We ran PBE0@PBE on neutral interstitial O in InGaZnO4 (indium gallium zinc oxide) in Imma, #74 (28-atom cell) and found that its calculated maximum bandgap in the neighbourhood of the Fermi energy is 3.779 eV and its calculated gap between the highest occupied and lowest unoccupied levels is 3.779 eV. Measurements on undoped InGaZnO4 (R-3m) find a band gap of 3.27 eV (powder, optical gap). When BiSb3STe3Se2 in Cm, #8 is calculated with PBE+D3(BJ) (remark: doubtful: the cell and its end members may not have kept one structure), the enthalpy of mixing ΔH_mix from the Cm end members BiSb3STe5 and BiSb3SSe5 is 25.15 meV/atom. We ran PW91 on ordered In0.5Ga1.5O3 in R3, #146 and found that its volume is 10.8 Å^3/atom. When the (11-20) facet of In2GaP3 in P3m1, #156 (8.1 Å film) is calculated with DFT (r2SCAN), the surface energy σ is 0.70 J m-2.